- GaAs: GGA-PBE computed band gap Eg 0.3 eV; vs experiment: band gap 1.42 eV (sphalerite, 298 K)
- cubic CaF2 [Fm-3m], +1.5% [001] uniaxial strain, lateral dimensions fixed: HSE06@PBE computed band gap Eg 9.4 eV; vs experiment: unstrained CaF2 (Fm-3m): band gap 11.92 eV
- cubic BAs [F-43m], at 10 GPa: HSE computed band gap Eg 1.8 eV; vs experiment: BAs (zincblende, F-43m) at ambient pressure: band gap 1.83 eV (single crystal, UV-Vis transmission)
- ZnSe: GGA-PBE computed band gap Eg 1.2 eV; vs experiment: band gap 2.7 eV (p-type)